Formula  Symmetry  Case  Method  Remark  Result  lab value
ordered Ba0.5Ca0.5HfO3  Imm2, orthorhombic  -  MACE-MPA-0 (machine-learned potential)  -  formation energy -3.5 eV/atom  -
Sn2CSe6  C222  at 1.5 GPa  GGA-PBEsol  -  volume 31 Å³/atom  -
Fe3CoNi8  P2/m, monoclinic  -1.5% biaxial strain in the (010) plane  LDA  -  volume 10 Å³/atom  -
AlIn2N3  P-3m1, trigonal  -  GGA-PBE  -  mean electron effective mass 0.12 m_e  -
Pb2Si  Imm2, orthorhombic  -0.75% uniaxial strain along [100]  GGA-PBE  -  volume 35 Å³/atom  -
CV2  P-3m1  +2.25% biaxial strain in the (0001) plane  MACE-MPA-0 (machine-learned potential)  -  lowest optical phonon at the zone centre (negative if imaginary) 188.6 cm⁻¹  -
ordered PdGe0.5Si0.5  P4/mmm, tetragonal  at 8 GPa  GGA-PBEsol  -  density of states within about 0.2 eV of the Fermi level 0.417 states/eV per atom  -
InGaAlN3  P3m1, trigonal  -  GGA-PBEsol  doubtful  mean electronic relative permittivity 6.799; long-wavelength refractive index (mean over directions) 2.607  -
GaAsSe2Te  -  nanosheet  r²SCAN  -  computed band gap 0.4 eV  -
rubidium cadmium tribromide (RbCdBr3)  Pm-3m, cubic  -  GGA-PBEsol  -  formation energy -1.3 eV/atom  RbCdBr3 (Pnma): formation enthalpy -1.507 eV per atom (by solution calorimetry)
CuP2VSe6  C2, monoclinic  -  LDA  doubtful: the average over energy may be far from the value at the Fermi level itself, and can even change the other way  density of states within about 0.2 eV of the Fermi level 0.494 states/eV per atom  -
BiSb3Te6  -  sheet  HSE  -  computed band gap 1.1 eV  -